{"compound": "monoclinic W4Se7S", "space_group": "Cm", "system": "-3% isotropic strain within the (001) plane", "method": "PBE+D3(BJ)", "lattice constant a [Å]": 25.29, "b [Å]": 3.167, "lattice constant c [Å]": 5.694, "crystallographic density Dx [g/cm3]": 9.831, "average distance from each atom to its closest neighbor [Å]": 2.487, "minimum first-shell distance around S [Å]": 2.399}
{"compound": "monoclinic Pd3YN2I2", "space_group": "Cc", "system": "-3% isotropic strain within the (001) plane", "method": "PBE", "lattice constant a [Å]": 10.77, "b [Å]": 11.21, "lattice constant c [Å]": 6.018, "crystallographic density Dx [g/cm3]": 6.411, "average distance from each atom to its closest neighbor [Å]": 2.198, "minimum first-shell distance around Y [Å]": 2.236}
{"compound": "InAl2As2Sb", "space_group": "Imm2", "method": "r²SCAN", "lattice constant a [Å]": 4.211, "b [Å]": 4.240, "lattice constant c [Å]": 17.92, "crystallographic density Dx [g/cm3]": 4.571, "average distance from each atom to its closest neighbor [Å]": 2.544, "minimum first-shell distance around In [Å]": 2.638}
{"compound": "SnZnBr6", "system": "sheet", "method": "PBEsol", "lattice constant a [Å]": 6.570, "average distance from each atom to its closest neighbor [Å]": 2.603, "height difference Δz between the highest and lowest atoms [Å]": 3.022, "minimum first-shell distance around Sn [Å]": 2.624, "first-shell Sn bond distance (max.) [Å]": 2.624}
{"compound": "InGaP2", "space_group": "P3m1", "system": "+2.4% biaxial strain in the (0001) plane", "method": "PBEsol", "lattice constant a [Å]": 4.081, "lattice constant c [Å]": 6.523, "crystallographic density Dx [g/cm3]": 4.349, "average distance from each atom to its closest neighbor [Å]": 2.428, "minimum first-shell distance around P [Å]": 2.364, "first-shell P bond distance (max.) [Å]": 2.553}
{"compound": "orthorhombic In4TeSe2S", "space_group": "Fmm2", "system": "-3% isotropic strain within the (001) plane", "method": "LDA", "lattice constant a [Å]": 6.467, "b [Å]": 10.86, "lattice constant c [Å]": 11.44, "crystallographic density Dx [g/cm3]": 6.423, "average distance from each atom to its closest neighbor [Å]": 2.731, "minimum first-shell distance around Te [Å]": 2.784}
{"compound": "Sb2WO6", "space_group": "Aea2", "system": "+1% biaxial strain in the (010) plane", "expt.": "unstrained Sb2WO6 (tungstibite, P21212): density 6.9 g/cm³ (single crystal)", "method": "PBEsol", "lattice constant a [Å]": 5.367, "b [Å]": 16.63, "lattice constant c [Å]": 5.474, "crystallographic density Dx [g/cm3]": 7.116, "average distance from each atom to its closest neighbor [Å]": 1.937, "minimum first-shell distance around Sb [Å]": 2.048}
{"compound": "monoclinic Zn2CdMgTe4", "space_group": "Cm", "method": "PBEsol", "lattice constant a [Å]": 16.35, "b [Å]": 4.416, "lattice constant c [Å]": 7.691, "crystallographic density Dx [g/cm3]": 5.237, "average distance from each atom to its closest neighbor [Å]": 2.675, "angle between the a and c axes of the conventional cell [deg]": 117.3}
{"compound": "PbCdSSe", "space_group": "P3m1", "system": "+1% uniaxial strain along [11-20]", "method": "r²SCAN", "lattice constant a [Å]": 4.059, "lattice constant c [Å]": 6.985, "crystallographic density Dx [g/cm3]": 7.122, "average distance from each atom to its closest neighbor [Å]": 2.842, "minimum first-shell distance around S [Å]": 2.733, "first-shell S bond distance (max.) [Å]": 3.061}
{"compound": "tetragonal Ni4Fe3Mn3", "space_group": "P4/mmm", "system": "uniaxial strain ε = +3.6% along [110]", "method": "PBEsol", "remark": "doubtful", "lattice constant a [Å]": 2.463, "lattice constant c [Å]": 17.59, "crystallographic density Dx [g/cm3]": 8.837, "average distance from each atom to its closest neighbor [Å]": 2.435, "minimum first-shell distance around Fe [Å]": 2.402, "first-shell Fe bond distance (max.) [Å]": 2.526}
{"compound": "rhombohedral LiNa4F5", "space_group": "R-3m", "method": "PBEsol", "lattice constant a [Å]": 3.196, "lattice constant c [Å]": 39.41, "crystallographic density Dx [g/cm3]": 2.770, "average distance from each atom to its closest neighbor [Å]": 2.252, "minimum first-shell distance around Na [Å]": 2.296, "first-shell Na bond distance (max.) [Å]": 2.297}
{"compound": "monoclinic InSc5N6", "space_group": "C2/m", "method": "PBEsol", "lattice constant a [Å]": 10.52, "b [Å]": 3.187, "lattice constant c [Å]": 9.003, "crystallographic density Dx [g/cm3]": 5.156, "average distance from each atom to its closest neighbor [Å]": 2.214, "angle between the a and c axes of the conventional cell [deg]": 115.3}
{"compound": "monoclinic ReMoTe4", "space_group": "Cm", "method": "r²SCAN+D3(BJ)", "lattice constant a [Å]": 14.72, "b [Å]": 3.407, "lattice constant c [Å]": 6.250, "crystallographic density Dx [g/cm3]": 8.528, "average distance from each atom to its closest neighbor [Å]": 2.686, "angle between the a and c axes of the conventional cell [deg]": 100.0}
{"compound": "hexagonal WSnTe4", "space_group": "P-6m2", "system": "-1.5% isotropic strain within the (0001) plane", "method": "rev-vdW-DF2", "lattice constant a [Å]": 3.569, "lattice constant c [Å]": 15.06, "crystallographic density Dx [g/cm3]": 8.127, "average distance from each atom to its closest neighbor [Å]": 2.930, "minimum first-shell distance around W [Å]": 2.747, "first-shell W bond distance (max.) [Å]": 2.747}
{"compound": "GdFeO3-type RuSrO3", "system": "uniaxial strain ε = -3% along [001]", "expt.": "RuSrO3 (Pnma): a = 5.534 Å (300 K, neutron powder diffraction, on the paper's own axes); unstrained RuSrO3 (orthorhombic, Pnma): density 6.484 g/cm³", "method": "PBEsol", "lattice constant a [Å]": 5.580, "b [Å]": 7.868, "lattice constant c [Å]": 5.367, "crystallographic density Dx [g/cm3]": 6.672, "average distance from each atom to its closest neighbor [Å]": 2.068, "minimum first-shell distance around O [Å]": 1.971}
{"compound": "tetragonal ReWO6", "space_group": "P4/mmm", "method": "PBE", "lattice constant a [Å]": 5.374, "lattice constant c [Å]": 3.798, "crystallographic density Dx [g/cm3]": 7.056, "average distance from each atom to its closest neighbor [Å]": 1.886, "minimum first-shell distance around W [Å]": 1.899, "first-shell W bond distance (max.) [Å]": 1.921}